Computed values

| Formula | Space group | System | experiment | Theory | Result |
|---|---|---|---|---|---|
| trigonal LaGa$_2$Si$_2$ | P$\bar{3}$m1 | - | - | r2SCAN | density of states within about 0.2 eV of the Fermi level 0.379 states/eV per atom; Drude plasma energy (mean over directions) 4.170 eV; Drude plasma energy (in the basal plane) 4.805 eV; Drude plasma energy (along c) 2.447 eV; resistivity times mean free path, ρλ (mean over directions) 18.88 10⁻¹⁶ Ω m²; resistivity times mean free path, ρλ (in the basal plane) 15.03 10⁻¹⁶ Ω m² |
| hexagonal Hf$_2$PdN | P6$_3$/mmc | - | - | MS2 | density of states within about 0.2 eV of the Fermi level 0.607 states/eV per atom |
| LaY3Sb2Se2 | Pm | - | - | vdW-DF2 | density of states within about 0.2 eV of the Fermi level 0.506 states/eV per atom |
| cubic chromium monogermanide | P2$_1$3 | - | - | rev-vdW-DF2 | density of states within about 0.2 eV of the Fermi level 0.990 states/eV per atom; spin polarisation near the Fermi level 40.60 %; largest spin moment on one atom 0.989 μB |
| Ca2Cu2AsSb | P-6m2 | -1.2% biaxial strain in the (10-10) plane | - | MS-PBEl | density of states within about 0.2 eV of the Fermi level 0.179 states/eV per atom; energy relative to the unstrained cell 2.900 meV/atom; mean in-plane stress, positive in tension -1.541 GPa |
| orthorhombic LaZnInGa$_2$ | Imm2 | - | - | r2SCAN | density of states within about 0.2 eV of the Fermi level 0.237 states/eV per atom; Drude plasma energy (mean over directions) 3.664 eV; resistivity times mean free path, ρλ (mean over directions) 30.37 10⁻¹⁶ Ω m² |
| hexagonal Zr$_2$AlC | P6$_3$/mmc | in the Ta$_2$AlC lattice | - | BEEF-vdW | density of states within about 0.2 eV of the Fermi level 0.622 states/eV per atom |
| trigonal CoNiW$_2$As$_4$ | P$\bar{3}$m1 | in the CoNiW$_2$P$_4$ lattice | - | rMS-RPBEl | density of states within about 0.2 eV of the Fermi level 0.282 states/eV per atom |
| InTe | Fm-3m | -2% uniaxial strain along [111] | - | HSE06 | density of states within about 0.2 eV of the Fermi level 0.453 states/eV per atom; mean Fermi velocity 9.916 10⁵ m/s; energy relative to the unstrained cell 1.410 meV/atom; uniaxial stress, positive in tension -0.542 GPa |
| CoCuAl2 | Imm2 | - | - | r2SCAN | density of states within about 0.2 eV of the Fermi level 0.364 states/eV per atom; mean Fermi velocity 4.466 10⁵ m/s; Drude plasma energy (mean over directions) 4.483 eV; resistivity times mean free path, ρλ (mean over directions) 13.47 10⁻¹⁶ Ω m² |
| orthorhombic Cr$_2$Ni | Fmmm | - | - | HSEsol | density of states within about 0.2 eV of the Fermi level 0.555 states/eV per atom; mean Fermi velocity 4.800 10⁵ m/s |
| tetragonal TaNbMn$_2$ | P4/mmm | in the HfNbMn$_2$ lattice | - | r2SCAN | density of states within about 0.2 eV of the Fermi level 0.265 states/eV per atom |
| cubic Ni$_5$Al$_3$ | Im$\bar{3}$m | - | - | LDA | density of states within about 0.2 eV of the Fermi level 0.546 states/eV per atom |
| LaMn2Si2 | I4/mmm | - | ordered moment 2.4 μB (for Mn, 2 K, neutron diffraction) | vdW-DF-cx | density of states within about 0.2 eV of the Fermi level 0.614 states/eV per atom; spin polarisation near the Fermi level -7.59 %; largest spin moment on one atom 1.783 μB |
| tetragonal Ta$_3$Au | P4/mmm | - | - | WC | density of states within about 0.2 eV of the Fermi level 0.918 states/eV per atom; mean Fermi velocity 3.649 10⁵ m/s; Drude plasma energy (mean over directions) 4.909 eV; Drude plasma energy (in the basal plane) 4.795 eV; Drude plasma energy (along c) 5.128 eV; resistivity times mean free path, ρλ (mean over directions) 9.460 10⁻¹⁶ Ω m² |
| 1T-vanadium(IV) selenide | - | - | - | r²SCAN+D3(BJ)+SOC | density of states within about 0.2 eV of the Fermi level 0.520 states/eV per atom; largest spin moment on one atom 1.325 μB; largest orbital moment on one atom, in size 0.026 μB |
| CaScB4 | P6/mmm | - | - | rev-vdW-DF2 | density of states within about 0.2 eV of the Fermi level 0.220 states/eV per atom |
| rhombohedral LaPdGaSn | R3m | in the LaPdGaAl lattice | - | MS2 | density of states within about 0.2 eV of the Fermi level 0.508 states/eV per atom; mean Fermi velocity 5.087 10⁵ m/s |
| ScPd2Al3 | P6/mmm | - | - | HSE03 | density of states within about 0.2 eV of the Fermi level 0.393 states/eV per atom |
| Ta4WMoAg2 | Amm2 | - | - | HSE12s+SOC | density of states within about 0.2 eV of the Fermi level 0.607 states/eV per atom |
| Zr2Pd2Ag2InAl | P-4m2 | - | - | optB88-vdW | density of states within about 0.2 eV of the Fermi level 0.424 states/eV per atom |
| cubic PdAl$_2$ | Fm$\bar{3}$m | - | - | WC | density of states within about 0.2 eV of the Fermi level 0.386 states/eV per atom; mean Fermi velocity 10.58 10⁵ m/s |
| VW | Pm-3m | - | - | optB88-vdW | density of states within about 0.2 eV of the Fermi level 0.821 states/eV per atom; mean Fermi velocity 5.818 10⁵ m/s |
| orthorhombic Rh$_4$AgLi | Pmmm | - | - | HSE06 | density of states within about 0.2 eV of the Fermi level 0.653 states/eV per atom |